Calculated properties

[LDA (VWN)] WAsF (space group P-6m2), on the lattice of WPF: DOS near E_F (about ±0.2 eV) = 0.854 states/eV per atom
[DFT-r2SCAN] zirconium tungsten telluride ZrWTe8 (space group P422): DOS near E_F (about ±0.2 eV) = 0.288 states/eV per atom
[DFT (LDA)] zirconium nitride (space group Fm-3m), at the lattice parameters of NbN: DOS near E_F (about ±0.2 eV) = 0.278 states/eV per atom
[revPBE] B2 ScPt (space group Pm-3m): volume = 18.3 Å3/atom; vs experiment: volume = 17.45 Å³/atom (diffraction)
[DFT-PBEsol] calcium nitride hydride (space group P-3m1), [0001] axis strained uniaxially by -2%: lowest zone-centre optic mode frequency (negative when imaginary) = 185.2 cm-1, mean high-frequency relative permittivity = 5.712
[DFT-PBE] MnFe3 (space group Pm-3m), +1.5% biaxial strain in the (001) plane (remark: doubtful): DOS near E_F (about ±0.2 eV) = 1.682 states/eV per atom, average Fermi velocity = 2.627 10⁵ m/s, strain energy per atom = 5.860 meV/atom, average in-plane stress (σ_xx + σ_yy)/2 (tensile > 0) = 5.670 GPa
[PET-OMat-S (machine-learned potential)] Zn2SSe (space group P-4m2): energy relative to the Pmn21 phase = -2.64 meV/atom
[DFT (LDA)] sodium magnesium phosphide NaMgP (space group P63mc): formation energy per atom = -0.47 eV atom⁻¹
[MACE-MPA-0 (machine-learned potential)] vanadium tantalum niobium nitride VTaNb2N4 (space group R-3m): volume = 10.5 Å3/atom
[DFT-r2SCAN] lanthanum iridium phosphide LaIrP (space group I41md), -2.25% (110) biaxial strain: DOS near E_F (about ±0.2 eV) = 0.631 states/eV per atom, strain energy per atom = 14.88 meV/atom, average in-plane stress (σ_xx + σ_yy)/2 (tensile > 0) = -5.125 GPa
[DFT-PBE] face-centered cubic iridium, under 1.5 GPa pressure: volume = 14.5 Å3/atom; vs experiment: Ir (Fm-3m) at ambient pressure: volume = 14.15 Å³/atom (diffraction)
[PET-OMat-S (machine-learned potential)] HfNbCN (space group P3m1): B_0 = 251 GPa
[DFT-PBEsol] zincblende gallium antimonide (space group F-43m), -1% (001) biaxial strain (remark: without LO-TO splitting): highest phonon wavenumber at q = 0 (without LO–TO splitting) = 227 cm-1; vs experiment: unstrained GaSb (zinc blende, F-43m): highest zone-centre phonon = 225.6 cm⁻¹ (Raman scattering)
[DFT-PBEsol] Nb-Ir-Cu compound Nb4IrCu3 (space group P4/mmm): volume = 14.8 Å3/atom
[DFT-HSE06] PbGe2Se3 (space group P-3m1): calculated E_g^dir = 0.418 eV
[DFT-PBEsol] SnC (space group P63mc), at 16 GPa: a = 3.445 Å, unit-cell edge length c = 11.27 Å, density = 7.497 g/cm3, average nearest-neighbor distance = 2.110 Å, shortest C nearest-neighbour distance = 2.109 Å, longest C–X distance (X = first-shell neighbor) = 2.115 Å
[DFT-r2SCAN] barium strontium manganese oxide Ba2Sr2Mn3O10 (space group I4/mmm): maximum local spin moment = 2.940 μ_B
[revPBE] rutile titanium dioxide (space group P42/mnm): volume = 10.8 Å3/atom; vs experiment: volume = 10.41 Å³/atom (diffraction)
[PBE0@PBE] lead tin oxide PbSnO2, sheet, biaxial strain ε_∥ = +1%: calculated E_g^dir = 4.026 eV
[DFT-PBE] Ta-Cu compound TaCu (space group Pm-3m), initial structure: P4/mmm: volume = 15.2 Å3/atom
[DFT-PBE] titanium tantalum palladium germanide Ti2TaPd3Ge3 (space group Amm2), +3% biaxial strain parallel to (100), zero out-of-plane strain: calculated E_g = 0.00 eV
[DFT-PBEsol] indium aluminum phosphide In2AlP3 (space group P3m1): density = 4.090 g/cm3, average nearest-neighbor distance = 2.449 Å, a = 4.059 Å, unit-cell edge length c = 19.89 Å, avg. NN distance at the Al site (4 neighbors) = 2.421 Å
[LAK] MoNbCo6 (space group P4/mmm): DOS near E_F (about ±0.2 eV) = 0.779 states/eV per atom
[DFT-PBE] rubidium hexachlorozirconate (space group Fm-3m), at the lattice parameters of Cs2ZrCl6: average nearest-neighbor distance = 2.783 Å, avg. NN distance at the Rb site (12 neighbors) = 3.814 Å
[DFT-r2SCAN] rock-salt LiCl (space group Fm-3m) (remark: doubtful): volume = 16.4 Å3/atom; vs experiment: volume = 17.00 Å³/atom (diffraction)
[DFT-HSE06] Sr3ZrTiRuO9 (space group P3m1), [0001] axis strained uniaxially by -0.8% (remark: doubtful: the run may have ended in a false, metastable or unconverged electronic or spin state): maximum local spin moment = 1.158 μ_B
[DFT (LDA)] cinnabar-type mercury telluride: effective mass of electrons = 0.29 m₀; vs experiment: HgTe (F-43m): electron mass = 0.031 m_e (conduction-band minimum at Gamma8)
[GFN1-xTB (tight binding)] WMo3S5Se3 (space group Cm), +0.75% (100) biaxial strain (remark: doubtful: it relaxed to a cell whose proportions differ from the given one's by over 8%): volume = 18.5 Å3/atom
[DFT (LDA)] CrN (space group I4/mmm): a = 2.844 Å, unit-cell edge length c = 4.010 Å, density = 6.759 g/cm3, average nearest-neighbor distance = 2.005 Å, shortest N nearest-neighbour distance = 2.005 Å, longest N–X distance (X = first-shell neighbor) = 2.011 Å; vs experiment: CrN (cubic, Fm-3m): density = 6.14 g/cm³ (theoretical)
[PET-OMat-S (machine-learned potential)] Ge2SSe (space group R-3m): volume = 21.4 Å3/atom
[MACE-MPA-0 (machine-learned potential)] indium gallium aluminum phosphide InGaAlP3 (space group Cm) (remark: without LO-TO splitting): highest phonon wavenumber at q = 0 (without LO–TO splitting) = 414 cm-1
[AM05] LiTaO3 (space group R-3c), at 12 GPa: hole effective mass (harmonic mean over directions) = 0.706 m₀